compound  space group  system  theory  result  experiment
wurtzite SnC  P63mc  -  DFT (LDA)  calculated largest spacing between adjacent energy levels near the Fermi level 1.283 eV; calculated E$_{LUMO}$ − E$_{HOMO}$ 1.283 eV  -
geikielite (MgTiO$_{3}$)  -  -  SCAN  calculated largest spacing between adjacent energy levels near the Fermi level 3.970 eV; calculated E$_{LUMO}$ − E$_{HOMO}$ 3.970 eV  band gap 3.7 eV (geikielite)
BiGaO$_{3}$  R3c  neutral point defect Bi$_{\mathrm{Ga}}$, 30-atom cell  HSEsol  calculated largest spacing between adjacent energy levels near the Fermi level 3.356 eV; calculated E$_{LUMO}$ − E$_{HOMO}$ 3.356 eV  -
O3-NaCoO$_{2}$  -  neutral point defect O$_{\mathrm{i}}$, 28-atom cell  DFT (PBE)  calculated largest spacing between adjacent energy levels near the Fermi level 0.983 eV; calculated E$_{LUMO}$ − E$_{HOMO}$ 0.983 eV  -
Zn4SSeTe2  Cm  -  HSE06@PBE  calculated largest spacing between adjacent energy levels near the Fermi level 1.769 eV; calculated E$_{LUMO}$ − E$_{HOMO}$ 1.769 eV  -
B1 CdS  -  point defect Zn$_{\mathrm{Cd}}$, 1 in 16  PBE0@PBE  calculated largest spacing between adjacent energy levels near the Fermi level 1.789 eV; calculated E$_{LUMO}$ − E$_{HOMO}$ 1.789 eV  undoped CdS (P63mc): band gap 2.5 eV (298 K)
sillimanite (Al$_{2}$SiO$_{5}$)  -  point defect Y$_{\mathrm{Al}}$ (6-fold site), 1 in 8  HSE06@PBE  calculated largest spacing between adjacent energy levels near the Fermi level 6.705 eV; calculated E$_{LUMO}$ − E$_{HOMO}$ 6.705 eV  undoped Al2SiO5 (Pnma): band gap 9.1 eV (single crystal, XPS valence edge plus core-level electron energy loss onset)
Al$_{3}$InN$_{4}$  Pm$\bar{3}$m  -  hybrid DFT (HSE06)  calculated largest spacing between adjacent energy levels near the Fermi level 3.220 eV; calculated E$_{LUMO}$ − E$_{HOMO}$ 3.220 eV  -
NaLaOSe  R3m  neutral Cu interstitial, 28-atom cell  DFT (r2SCAN)  calculated largest spacing between adjacent energy levels near the Fermi level 2.222 eV; calculated E$_{LUMO}$ − E$_{HOMO}$ 0.000 eV  -
Hf$_{2}$Si$_{3}$C$_{5}$  Cm  point defect Ta$_{\mathrm{Hf}}$ (site 1 of 2), 1 in 6  hybrid DFT (HSE06)  calculated largest spacing between adjacent energy levels near the Fermi level 0.430 eV; calculated E$_{LUMO}$ − E$_{HOMO}$ 0.000 eV; net μ$_{spin}$ per cell 1 Bohr magnetons; largest single-site spin moment (m$_{max}$) 0.185 Bohr magnetons  -
GaAlO3  R3c  In substituting for Ga, 1 in 8  DFT (PBE)  calculated largest spacing between adjacent energy levels near the Fermi level 3.703 eV; calculated E$_{LUMO}$ − E$_{HOMO}$ 3.703 eV  GaAlO3 (alloy, R-3c): band gap 6.45 eV (film, XPS energy-loss onset)
CsBr  I4/mmm  under -1.5% of biaxial strain in the (001) plane  hybrid DFT (HSE06)  calculated largest spacing between adjacent energy levels near the Fermi level 5.458 eV; calculated E$_{LUMO}$ − E$_{HOMO}$ 5.458 eV  unstrained CsBr (Pm-3m): band gap 7.3 eV
K2Sb2ZrS6  P-3  neutral Sb vacancy, 33-atom cell  DFT (PBE)  calculated largest spacing between adjacent energy levels near the Fermi level 1.447 eV; calculated E$_{LUMO}$ − E$_{HOMO}$ 0.000 eV  -
BiSb$_{3}$Te$_{6}$  -  freestanding sheet  PBE+D3  calculated largest spacing between adjacent energy levels near the Fermi level 0.773 eV; calculated E$_{LUMO}$ − E$_{HOMO}$ 0.773 eV  -
CsMnSb  P4/nmm  -  DFT (PBEsol)  calculated largest spacing between adjacent energy levels near the Fermi level 0.597 eV; calculated E$_{LUMO}$ − E$_{HOMO}$ 0.597 eV  -
Al2PAs  R3m  neutral Al vacancy (next to 3 As and 1 P), 52-atom cell  hybrid DFT (HSE06)  calculated largest spacing between adjacent energy levels near the Fermi level 0.883 eV; calculated E$_{LUMO}$ − E$_{HOMO}$ 0.315 eV; largest single-site spin moment (m$_{max}$) 0.271 Bohr magnetons  -
MgHgTe2  R3m  neutral Hg interstitial, 28-atom cell  WC  calculated largest spacing between adjacent energy levels near the Fermi level 0.344 eV; calculated E$_{LUMO}$ − E$_{HOMO}$ 0.344 eV  -
HfZrCl$_{8}$  P1  point defect Te$_{\mathrm{Cl}}$ (site 4 of 4), 1 in 24  HSE06@PBE  calculated largest spacing between adjacent energy levels near the Fermi level 1.794 eV; calculated E$_{LUMO}$ − E$_{HOMO}$ 1.737 eV; net μ$_{spin}$ per cell 1 Bohr magnetons; largest single-site spin moment (m$_{max}$) 0.357 Bohr magnetons  -
BaSrTi$_{2}$O$_{6}$  Pm  neutral point defect V$_{\mathrm{O}}$ (site 1 of 4), 30-atom cell  DFT (PBE)  calculated largest spacing between adjacent energy levels near the Fermi level 2.100 eV; calculated E$_{LUMO}$ − E$_{HOMO}$ 0.000 eV  Ba0.5Sr0.5TiO3 (alloy, Pm-3m): optical gap 3.05 eV (film, spin-coated at 5500 rpm on Si, annealed at 850 C, Tauc plot from reflectance)
AgCl6Cs2In double perovskite  Fm-3m  Se_Cl defect, 16.7% Se doping  hybrid DFT (HSE06)  calculated largest spacing between adjacent energy levels near the Fermi level 0.903 eV; calculated E$_{LUMO}$ − E$_{HOMO}$ 0.000 eV; net μ$_{spin}$ per cell 1 Bohr magnetons; largest single-site spin moment (m$_{max}$) 0.543 Bohr magnetons  -
YNbO4  P2/c  neutral Y interstitial, 24-atom cell  DFT (PBE)  calculated largest spacing between adjacent energy levels near the Fermi level 2.588 eV; calculated E$_{LUMO}$ − E$_{HOMO}$ 0.102 eV  undoped YNbO4 (monoclinic fergusonite, C2/c): band gap 4.56 eV (powder, 300 K, diffuse reflectance)
SrAg4PbO4  C2  -  HSE06@PBE  calculated largest spacing between adjacent energy levels near the Fermi level 2.952 eV; calculated E$_{LUMO}$ − E$_{HOMO}$ 2.952 eV  -
W2SSe3  P3m1  -  DFT (PBE)  calculated largest spacing between adjacent energy levels near the Fermi level 0.922 eV; calculated E$_{LUMO}$ − E$_{HOMO}$ 0.922 eV  -
OsSi  R3  under +1% of biaxial strain in the (111) plane  PBEsol0  calculated largest spacing between adjacent energy levels near the Fermi level 1.947 eV; calculated E$_{LUMO}$ − E$_{HOMO}$ 1.947 eV  unstrained OsSi (cubic FeSi type, P213): band gap 0.34 eV (300 K)